Computed values

Formula & Symmetry & System & Method & Remark & Result \\
\hline
strontium bismuth gallium oxide Sr2BiGaO6 & P2_1/c & pH: 7 & a Pourbaix diagram (r2SCAN, with tabulated energies of ions and oxides) & - & aqueous decomposition free energy ΔG_pbx at 1.23 V and pH 7 0.27 eV per atom; atomic fraction lost to dissolution or gas evolution at pH 7 and 1.23 V (excluding O and H) 50 %; volume ratio of oxygen-containing solid products to the parent phase at pH 7 and 1.23 V 0.5 \\
Rb6Sr3P4S16 & P-4 & non-spin-polarized & r2SCAN+rVV10 & - & crystallographic density Dx 2.95 g/cm³; cohesive energy 3.82 eV per atom \\
B incorporated in Si(001) at ε = −4% under Te exposure with Δμ(Te) = −0.35 eV & - & - & our DFT code (LDA) & - & surface energy γ 0.765 J m⁻²; mean surface stress -1.18 N/m; margin to a phase boundary 0.55 eV; E_seg -0.886 eV \\
intermetallic Er4Pt3 (01-12) surface & R-3m & - & DFT-r2SCAN & - & E_vac − EF 2.96 eV \\
Sr2NdNi4 & R-3m & - & DFT-r2SCAN & - & crystallographic density Dx 5.46 g/cm³; electronic DOS g(EF) 0.608 per eV per atom \\
intermetallic Sc2Au (101) surface & Pnma & - & DFT-r2SCAN & - & E_surf 1.52 J m⁻² \\
sodium calcium bismuth chloride NaCaBiCl6 & P312 & - & r2SCAN+rVV10 & - & crystallographic density Dx 3.30 g/cm³; energy above the convex hull of competing phases 11 meV atom⁻¹; cohesive energy 3.48 eV per atom \\
4H-SiC with aluminum doping of 10^20.2 cm⁻³ for a growth temperature of 2000 °C and an anion share of 0.7 & - & - & our DFT code (r2SCAN) & - & decimal logarithm of the hole number density per cubic centimetre 19.77; log₁₀(compensating charge density/cm⁻³) 16.07; chemical-potential supersaturation -0.237 eV \\
intermetallic Pt2CuGa (100) surface & P4/mmm & - & DFT-r2SCAN & - & E_surf 1.66 J m⁻² \\
solid solution of 45 mol% GaP in GaAs, Mg-doped at a level of 10^18.18 cm⁻³, after growth at 1000 °C with anion share 0.5 & - & - & VASP (PBEsol with hybrid band edges) & - & decimal logarithm of the hole number density per cubic centimetre 18.10; log₁₀(compensating charge density/cm⁻³) 15.3; log₁₀ solid solubility (cm⁻³) 18.81; chemical-potential supersaturation -0.314 eV \\
zinc rhodium telluride ZnRh3Te6 & P-31m & - & DFT-r2SCAN & - & total magnetic moment per atom 0.00 μB per atom \\
CH3B(Cl)CF3 at T = 100 °C & - & - & B3LYP-D3(BJ) & - & ETS on oxide 0.09 eV; reaction energy E_rxn on the oxide substrate -0.64 eV \\
intermetallic Ba2RhIr3 & R-3m & - & DFT-r2SCAN & - & crystallographic density Dx 13.00 g/cm³; cohesive energy 5.28 eV per atom; electronic DOS g(EF) 0.96 per eV per atom \\
Cd4SF6 & Fd-3m & - & DFT-r2SCAN & - & atomic volume 16.0 Å3/atom \\
1:1:1 H/I/OH-terminated Si(111) surface (ε = −2%) & - & - & DFT-PBEsol & counted from the hydrogen-terminated face & induced surface stress Δσs 0.0115 N/m \\
lanthanum rhodium antimonide LaRhSb & Pnma & - & DFT-r2SCAN & - & total magnetic moment per atom 0.00 μB per atom \\